Within DFT (PBEsol), the (110) Mo1 N1 W1 surface in I4₁md, no. 109 (4.5 Å thick) is found to have a work function of 4.27 eV.

Li6O2ClBr in P4/mmm was studied in rSCAN, where its computed widest gap near the Fermi level equals 5.322 eV and its computed gap between filled and empty levels equals 5.322 eV.

zirconium chloride in P2/c, no. 13 was studied in PBE+D3(BJ), where its mean electronic relative permittivity equals 3.340.

K4ZnP2 in R-3m was studied in DFT (PBE), where its energy of formation equals -0.42 eV/atom.

Within DFT (PBEsol), Cd incorporated on the Cu sublattice in Cu1 Ga1 I4 in I4̄, no. 82 (substituted fraction x = 1/5) is found to have a lattice constant a of 6.077 Å, a lattice constant c of 11.62 Å and a mean distance from the doped site to its 4 nearest neighbours of 2.792 Å.

Al2 In1 Sb3 in P3m1, no. 156 was studied in SCAN, where its computed band gap equals 0.62 eV.

Within DFT (PBE), the (010) surface of BaCoMnGe2 in Fdd2 (10.6 Å film) (remark: doubtful) is found to have a computed band gap of 0.00 eV.

the (110) Al1 Hf1 Pd1 surface in F4̄3m, no. 216 (4.3 Å thick) was studied in AM05, where its work function equals 3.61 eV.

Within DFT (PBEsol), ordered Na₀.₅K₀.₅Cl in Cmcm, no. 63 is found to have an energy of formation of -1.75 eV/atom.

Within HSEsol, a sheet of Bi2Te3 in R-3m (1 layer) is found to have a computed band gap of 1.43 eV. As measured, Bi2Te3 (rhombohedral tetradymite, R-3m) has a band gap of 0.14 eV (film, 10 layers, 300 K, ARPES).

Within PET-MAD-S 1.6 (machine-learned potential), TaNbAsP in Imm2 is found to have a bulk modulus of 163 GPa.

Within PET-OMat-S (machine-learned potential), In3Ga2Al3P3N5 in Cm is found to have a volume of 16.1 Å³/atom.

A neutral O vacancy (next to 2 Ti and 1 V) in O4 Ti1 V1 in P4̄2₁m, no. 113 (24-atom simulation cell) was studied in DFT (PBEsol), where its density of states within about 0.4 eV of the Fermi level equals 0.400 states/eV per atom, its spin polarisation near the Fermi level equals 77.13 %, its net spin moment of the cell equals 5.995 μB and its largest spin moment on one atom equals 1.362 μB.

The (0001) surface of hcp Ru in P63/mmc (10.6 Å film) was studied in DFT (PBE), where its surface energy equals 2.67 J/m2.

Within revPBE+D3(BJ), the (001) surface of rock-salt InN in Fm-3m (13.9 Å film) is found to have a surface energy of 1.35 J/m2.

Cr incorporated on the vanadium sublattice (site 2 of 2) in N5 Nb2 Ta1 V2 in P3m1, no. 156 (doped with 25% chromium) was studied in DFT (PBEsol) (remark: doubtful), where its lattice constant a equals 2.859 Å, its lattice constant c equals 13.79 Å, its mean distance from the doped site to its 6 nearest neighbours equals 2.078 Å and its change in volume per atom equals -0.401 %.

Within DFT (PBE), Cd substituting for Cu in Ba2CuO2Cl in R-3m (1 in 4) is found to have a computed widest gap near the Fermi level of 1.307 eV and a computed gap between filled and empty levels of 0.117 eV.

Within DFT (PBEsol), the (100) hafnium germanate surface in Cmmm, no. 65 (6.5 Å thick) is found to have a mean distance to the nearest neighbour of 1.891 Å, a distance between the film's outermost nuclei of 6.293 Å and a shortest distance between two atoms of 1.776 Å.

Neutral Li at an interstitial site in wurtzite aluminium nitride (36-atom simulation cell) was studied in DFT (PBE) (remark: doubtful), where its net spin moment of the cell equals 0.094 μB and its largest spin moment on one atom equals 0.002 μB.

Within HSE06@PBE, ordered Mg₀.₅Hg₀.₅S in R3m, no. 160 is found to have a computed band gap of 1.78 eV.

the (110) Mg1 Mn1 N2 surface in I4̄2d, no. 122 (6.4 Å thick) was studied in DFT (PBEsol) (remark: doubtful), where its surface energy equals 1.43 J/m2.

Within DFT (PBEsol), a neutral Ti interstitial in Ba1 O6 Pb1 Ti2 in I4mm, no. 107 (30-atom supercell, referenced to the pure elements) is found to have a defect formation energy of 2.48 eV.

Within DFT-LDA, the (10-10) surface of CaGa2 in P63/mmc (11.5 Å film) (remark: doubtful: it includes the strain energy of another functional's geometry) is found to have a surface energy of 1.47 J/m2.

Within HSE06@PBE, a 2D sheet of Hf1 S1 Se1 in P3m1, no. 156 (1-layer slab) is found to have an ionization energy of 6.20 eV.

the (110) ordered W₀.₅Mo₀.₅Si₂ surface in P4/mmm, no. 123 (9.0 Å thick) was studied in SevenNet-l3i5 (machine-learned potential), where its surface energy equals 1.62 J/m2.

Within SevenNet-0 (machine-learned potential), Ca1 Mg1 Te4 in P2₁/c, no. 14 is found to have a volume of 32.8 Å³/atom.

The (100) surface of ZrO2 in C2/m (6.3 Å film) was studied in r2SCAN meta-GGA, where its surface energy equals 0.73 J/m2. As measured, ZrO2 (monoclinic, P21/c) has a mean surface energy of 3.4 J/m² (surface enthalpy, anhydrous surface, averaged over facets, calorimetry on nanoparticles).

Neutral Sb on the P site in ordered AlP₀.₅Sb₀.₅ in P3m1, no. 156 (36-atom supercell, referenced to the pure elements) was studied in r2SCAN meta-GGA, where its defect formation energy equals 0.73 eV.

Within HSEsol, the (110) zinc blende Si₀.₅Ge₀.₅ surface (H-terminated 11.9 Å slab) is found to have an ionization energy of 4.93 eV.

Within PW91, In1 N4 Sc1 Y2 in Pmmm, no. 47 is found to have a computed band gap of 0.66 eV.

the (112̄0) Li1 Pd1 surface in P6̄m2, no. 187 (8.2 Å thick) was studied in DFT (PBEsol), where its surface energy equals 1.36 J/m2.

Ba2ZrSnO6 in Fm-3m was studied in DFT (PBEsol), where its static permittivity equals 25.7.